Simulation summary

r²SCAN+U gives Fe2TiO5 in P-1 (remark: without LO-TO splitting) an ω_max(Γ) of 784 1/cm.
r2SCAN predicts that a (110)-oriented surface of ordered Ga0.75Al0.25P in I-42m has a surface energy γ of 0.9 J/m2.
r2SCAN predicts that LiBaO in P4/nmm has a minimum plasma frequency over polarization directions of 1.02 eV, a second-largest principal plasma energy ħω_p as a fraction of the largest of 1, a flat-surface solar absorptance of 65 %, a daylight transmittance at a film thickness of 10 nm of 81 %, a plasmonic quality factor −ε_1/ε_2 at 633 nm of 0.00 and a power reflection coefficient at 633 nm of 10 %.
rev-vdW-DF2 gives ZrCuBi in P4/nmm an E_f of -0.1 eV per atom.
r2SCAN predicts that Ag3Sc2V3O12 in Ia-3d has a calculated VBM–CBM gap of 2.4 eV.
HSE06 predicts that BaS8 in C2/c has a calculated VBM–CBM gap of 2.6 eV.
r2SCAN gives Ru3AlB2 in Pmm2 a magnetic moment per atom of 0.0 μB/atom.
HSEsol gives BaYMnH6 in F-43m an E_f of -0.4 eV per atom.
r²SCAN+rVV10 predicts that Nb3F8 in P-3m1 has a mass density of 4.80 g/cm^3, a formation energy with respect to competing phases of 186 meV/atom and a cohesive energy per atom of 5.38 eV per atom.
AMSET without the carriers' screening of phonons (r²SCAN's bands fitted to HSE06's, with spin-orbit coupling) predicts that HgCd2SeS2 in Cmc21 has a ratio of POP to total scattering rate for electrons in the pristine crystal at T = 600 K of 97 %, an AMSET peak σS² along the most favourable axis divided by σS² along the least favourable axis at equal n-type doping and 600 K of 1.1, a maximum n-type power factor along the best axis at 600 K (AMSET) of 3.4 μW/(cm K²), an electrical conductivity at an electron concentration of 10¹⁹ cm⁻³ and 600 K (AMSET) of 148 S/cm and an electron mobility at n = 10¹⁹ cm⁻³ and 600 K (AMSET) of 92 cm2/V·s.
r2SCAN predicts that a (110)-oriented surface of NaRuO2 in C2/m has a surface energy γ of 1.2 J/m2.
r²SCAN+D4 gives orthorhombic GeS a V/N of 21 Å³ per atom. In the lab, it shows a volume of 20.48 Å³/atom (diffraction).